Simulation summary

ZrTiO4 (Pmmm) by r2SCAN => average volume per atom 11.7 Å³ per atom
Ba4SiI4 (C2/m) by PBEsol => average volume per atom 46.3 Å³ per atom
In2Ga2PSb3 (P3m1) by rVV10 => average volume per atom 31.4 Å³ per atom
CClN (Pmmn), pressure: 3 GPa by r2SCAN+D3(BJ) => average volume per atom 16.2 Å³ per atom [experimental value: CClN (Pmmn) at ambient pressure: volume = 21.63 Å³/atom (diffraction)]
LaAsS (Pnma) by PET-MAD-S 1.6 (machine-learned potential) => average volume per atom 24.2 Å³ per atom
Hf3Sc2In3 (Immm) by PBEsol => average volume per atom 21.3 Å³ per atom
Ti4VGe3 (I4/mcm) by r2SCAN => average volume per atom 15.4 Å³ per atom
ScAl6GaN8 (P3m1) by WC => average volume per atom 11.1 Å³ per atom
GaAlNSb (Pmn21) by optB88-vdW (remark: doubtful: the cell's symmetry or starting geometry may have kept it from a lower structure) => average volume per atom 19.4 Å³ per atom
NbW7 (P4/mmm) by r2SCAN => average volume per atom 16.1 Å³ per atom
C7F5N (Pc) by rVV10 => average volume per atom 12.6 Å³ per atom [experimental value: C7F5N (Cmce): volume = 12.83 Å³/atom (diffraction)]
HfTi2Cr2N5 (R3m), R3m order with 30% unlike pairs by PBEsol (remark: not the ground state) => average volume per atom 9.4 Å³ per atom
2H-niobium disulfide, under biaxial strain of +0.75% in the (0001) plane by r2SCAN+D3(BJ) => average volume per atom 19.3 Å³ per atom
NbMoCr3C2 (Cm), -1% [001] uniaxial strain by PET-MAD-S 1.6 (machine-learned potential) => average volume per atom 10.8 Å³ per atom
SiGe4 (R-3m) by r2SCAN => average volume per atom 22.2 Å³ per atom
Ni3PdRu4Bi8 (P-3m1) by r2SCAN => average volume per atom 20.5 Å³ per atom
TaFe4Au (F-43m) by PBEsol => average volume per atom 12.5 Å³ per atom
NbWMn4 (P-3m1), under biaxial strain of +1% in the (0001) plane by PBEsol => average volume per atom 12.5 Å³ per atom
MgCd2SnO4 (Imm2) by PBEsol => average volume per atom 16.6 Å³ per atom
K4CuAgSbBi (Cm), +1% [001] uniaxial strain by r2SCAN => average volume per atom 34.3 Å³ per atom
Y2ScAlN4 (C2/m) by r2SCAN => average volume per atom 12.3 Å³ per atom
CuCdGe2As4 (I-4), under biaxial strain of -2.4% in the (001) plane by PBEsol => average volume per atom 22.6 Å³ per atom
In4GaAlAs6 (Cm), under biaxial strain of +0.8% in the (001) plane by PET-MAD-S 1.6+D3(BJ) (machine-learned potential) => average volume per atom 26.3 Å³ per atom
MgAgInSe2S (P1), P1 ordered phase, 56% dissimilar pairs by MACE-MPA-0 (machine-learned potential) => average volume per atom 27.2 Å³ per atom
C6H8N2O4 (P21/c) by rVV10 => average volume per atom 9.8 Å³ per atom [experimental value: volume = 10.07 Å³/atom (296 K, diffraction)]
FeCr2SnO6 (R3) by r2SCAN => average volume per atom 10.6 Å³ per atom
HP2-SiS2 (P21/c) by PBEsol => average volume per atom 22.0 Å³ per atom [experimental value: SiS2 (I-42d): volume = 21.34 Å³/atom (diffraction)]
ScCuP2Se6 (P-31c) by rev-vdW-DF2 => average volume per atom 23.1 Å³ per atom
Si4CSn3 (Cm), at 0.5 GPa by r2SCAN => average volume per atom 21.6 Å³ per atom
Ni7Cd (Fm-3m) by PBEsol => average volume per atom 11.4 Å³ per atom
ZrPdAuIn (F-43m), +1% biaxial strain in the (111) plane by MACE-MPA-0 (machine-learned potential) => average volume per atom 19.2 Å³ per atom
NaVF3 (Imma) by PBEsol => average volume per atom 12.4 Å³ per atom